[r2SCAN+U] perovskite manganese titanate: cell volume per atom = 10.3 A^3/atom; vs measured: MnTiO3 (R-3): volume 10.89 Å³/atom (diffraction)
[G0W0 with spin-orbit coupling] BiSnSbO₆ in No. 149: computed band gap = 3.56 eV; vs measured: BiSnSbO6 (cubic pyrochlore, Fd-3m): band gap 2.83 eV (powder, UV-vis diffuse reflectance)